How well do first-principles methods describe Pb2MoO5 (C2/m)?

### Band gap
| source | value | notes |
|---|---|---|
| HSE | 3.78 eV | calculated |
| LDA | 2.30 eV | calculated |
| PW91 | 2.72 eV | calculated |
| rVV10 | 2.68 eV | calculated |
| PBE0@PBE | 4.66 eV | calculated |
| GGA-PBEsol | 2.68 eV | calculated |
| r²SCAN | 3.11 eV | calculated |
| HSE06@PBE | 3.94 eV | calculated |
| HSEsol | 3.74 eV | calculated |
| LAK | 3.08 eV | calculated |
| r2SCAN+rVV10 | 2.92 eV | calculated |
| G0W0 with spin-orbit coupling | 4.46 eV | calculated |
| GGA-PBE | 2.97 eV | calculated |
| MS2 | 2.72 eV | calculated |
| measured | 4.25 eV | single crystal, optical absorption edge |

### Volume
| source | value | notes |
|---|---|---|
| rev-vdW-DF2 | 17.54 Å³/atom | calculated |
| r2SCAN+rVV10 | 16.85 Å³/atom | calculated |
| HSE | 18.09 Å³/atom | calculated |
| GGA-PBEsol | 17.21 Å³/atom | calculated |
| SevenNet-0 (machine-learned potential) | 18.61 Å³/atom | calculated |
| SevenNet-l3i5 (machine-learned potential) | 18.69 Å³/atom | calculated |
| HSEsol | 17.1 Å³/atom | calculated |
| LDA | 15.85 Å³/atom | calculated |
| optB88-vdW | 18.18 Å³/atom | calculated |
| PET-OMat-S (machine-learned potential) | 18.44 Å³/atom | calculated |
| r²SCAN | 17.49 Å³/atom | calculated |
| r2SCAN+U | 17.49 Å³/atom | calculated |
| GGA-PBE | 18.59 Å³/atom | calculated |
| LAK | 17.86 Å³/atom | calculated |
| measured | 16.98 Å³/atom | diffraction |

### Density
| source | value | notes |
|---|---|---|
| r2SCAN+rVV10 | 7.27 g/cm³ | calculated |
| HSE | 6.77 g/cm³ | calculated |
| HSEsol | 7.16 g/cm³ | calculated |
| rev-vdW-DF2 | 6.98 g/cm³ | calculated |
| GGA-PBE | 6.57 g/cm³ | calculated |
| GGA-PBEsol | 7.1 g/cm³ | calculated |
| r2SCAN+U | 7.01 g/cm³ | calculated |
| r²SCAN | 7.01 g/cm³ | calculated |
| measured | 7.1 g/cm³ | single crystal |